wurtzite AlSb (P63mc)
functional: GW (G0W0 from PBEsol)
calculated band gap E<sub>g</sub>: 1.51 eV
lab value: AlSb (F-43m): band gap = 1.6 eV (300 K)

GeSiS<sub>4</sub> (I-4, No. 82), uniaxial [001] strain of +3%, laterally clamped
functional: GW (G0W0 from PBE)
calculated band gap E<sub>g</sub>: 3.81 eV

Ti2W3 (Fmmm), -2.25% biaxial strain in the (010) plane
functional: WC
calculated band gap E<sub>g</sub>: 0.00 eV

GeSi2 (I-4m2), +1% biaxial strain in the (001) plane, other dimensions held
functional: HSE
calculated band gap E<sub>g</sub>: 1.05 eV

tetragonal BaTiO3 (P4mm)
functional: GW (G0W0 from PBE)
calculated band gap E<sub>g</sub>: 3.33 eV
lab value: band gap = 3.3 eV (n-type)

LaSi<sub>2</sub>TaO<sub>8</sub> (I-4m2, No. 119), at a pressure of 5 GPa
functional: PW91
calculated band gap E<sub>g</sub>: 3.12 eV

GeSi5N8 (Pm), +0.8% biaxial strain in the (001) plane
functional: HSE06@PBE
calculated band gap E<sub>g</sub>: 5.46 eV

K<sub>3</sub>TaNb<sub>2</sub>O<sub>9</sub> (Amm2, No. 38), under biaxial strain of +3% in the (100) plane
functional: GGA-PBEsol
calculated band gap E<sub>g</sub>: 2.34 eV

vacancy-ordered double perovskite caesium hafnium chloride
functional: HSE
calculated band gap E<sub>g</sub>: 5.21 eV
lab value: optical gap = 5.6 eV (powder, photoluminescence excitation maximum of the intrinsic 375 nm emission)

rock salt terbium monoarsenide, under biaxial strain of -2.25% in the (001) plane
functional: GGA-PBEsol
calculated band gap E<sub>g</sub>: 0.00 eV

HgZnSeTe (R3m, No. 160), under biaxial strain of -1% in the (10-10) plane
functional: LDA
calculated band gap E<sub>g</sub>: 0.00 eV

InB<sub>7</sub>N<sub>8</sub> (Cmm2, No. 35), at a pressure of 4 GPa
functional: HSE
calculated band gap E<sub>g</sub>: 3.71 eV